Formula; Space group; System; observed; Theory; Remark; Result
CdLi2Pt; F-43m; -; -; PET-OMAD-S (machine-learned potential); without LO-TO splitting; top optical phonon 360 cm⁻¹
HfO6Pb2Sn; Pmm2; -2% equibiaxial strain in (010); -; DFT (r2SCAN); -; "energy relative to the unstrained cell 10.39 meV/atom; mean in-plane stress, positive in tension -5.871 GPa"
magnesite (MgCO3); R-3c; -; highest zone-centre phonon = 1446 cm⁻¹ (single crystal, Raman); DFT (LDA); "doubtful; without LO-TO splitting"; top optical phonon 1489 cm⁻¹
Sn3P4; P63/m; -; -; PET-OMAD-S (machine-learned potential); -; "shear modulus (Hill average) 14.58 GPa; Young's modulus (Hill average) 38.72 GPa; elastic constant C11 56.45 GPa; elastic constant C12 35.25 GPa; elastic constant C13 22.43 GPa; elastic constant C33 65.12 GPa"
AlGaP2; P-4m2; uniaxial [100] strain of -1.5%; -; PBE+D3(BJ); -; "energy relative to the unstrained cell 1.894 meV/atom; uniaxial stress, positive in tension -2.015 GPa"
AlGaIn2N4; P3m1; +0.5% equibiaxial strain in (0001); -; DFT-PBE; -; hole mass (harmonic mean over directions) 0.299 m_e
CGeRb4S2Si2; Cm; -; -; DFT-PBE; doubtful; mean electron mass 0.26 electron masses
cubic cesium silver bismuth bromide; -; -; bulk modulus = 27.3 GPa; DFT-PBEsol; -; bulk modulus 27 GPa
Nb3O9Pb2Sn; P4/mmm; +3% shear deformation between [001] and [100]; -; PET-MAD-S 1.6 (machine-learned potential); -; "energy relative to the unstrained cell 1.794 meV/atom; shear stress 1.384 GPa"
AlRuTi2; P4/mmm; -; -; DFT (LDA); doubtful: it includes the strain energy of another functional's geometry; energy of formation -0.5 eV per atom
HfO8Zr3; P-4m2; uniaxial [110] strain of -1%; -; PET-MAD-S 1.6 (machine-learned potential); -; volume 11 Å³ per atom
cadmium metastannate; R32; under 5 GPa; -; DFT-PBEsol; -; mean electron mass 0.17 electron masses